DFT results

formula & space group & case & functional & remark & result & experiment \\
\hline
HgZn3S4 & P3m1 & -1.5% biaxial strain in the (0001) plane & PW91 & - & mean electron mass 0.12 m_e & - \\
Al3 Au3 Hf2 & Amm2 & - & DFT-PBE & - & density of states within about 0.2 eV of the Fermi level 0.460 states/eV per atom & - \\
GeS (germanium(II) sulfide) & - & 2D slab & PET-OMAD-S (machine-learned potential) & - & mean in-plane Young's modulus of the sheet 31.57 N/m & - \\
Sc3BSn & Pm-3m & -1% uniaxial strain along [111] & DFT-PBE & - & volume 20.1 Å³/atom & unstrained Sc3BSn (Pm-3m): volume 19.10 Å³/atom (diffraction) \\
β-tridymite silicon(IV) oxide & - & uniaxially strained by -2.4% along [11$\bar{2}$0] & DFT-PBEsol & - & calculated band gap 5.36 eV & unstrained SiO2 (phase not stated): band gap 9.0 eV (indirect) \\
LaGaO$_3$ (lanthanum gallium oxide) & Imma & (010) biaxial strain, ε = -2.4% & PET-MAD-S 1.6 (machine-learned potential) & - & energy relative to the unstrained cell 14.04 meV/atom; mean in-plane stress, positive in tension -8.193 GPa & - \\
Ge1 O6 Si2 & C222 & (100) biaxial strain, ε = -1% & optB88-vdW & - & calculated smallest direct gap 4.539 eV & - \\
As1 Ga2 P1 & P2$_1$/m & - & PBE+D3(BJ) & doubtful: it includes the strain energy of another functional's geometry & energy of formation -0.21 eV/atom & - \\
Ru2 S7 Sr3 & C2/m & 1 GPa & DFT-PBEsol & - & volume 20.5 Å³/atom & - \\
As4 Cr4 Cs1 K1 & C2/m & - & DFT-PBE & - & lattice constant a 16.81 Å; lattice constant b 3.790 Å; lattice constant c 6.722 Å; density 5.375 g/cm³; mean distance to the nearest neighbour 2.618 Å; β of the conventional cell 101.4 ° & - \\
C2 Pt1 Rb2 & P$\bar{3}$m1 & lattice fixed to that of K$_2$PtC$_2$ & DFT (LDA) & - & calculated smallest direct gap 1.199 eV & - \\
tetragonal barium metatitanate & - & - & DFT (LDA) & - & calculated band gap 1.72 eV & band gap 3.2 eV (tetragonal, approximate) \\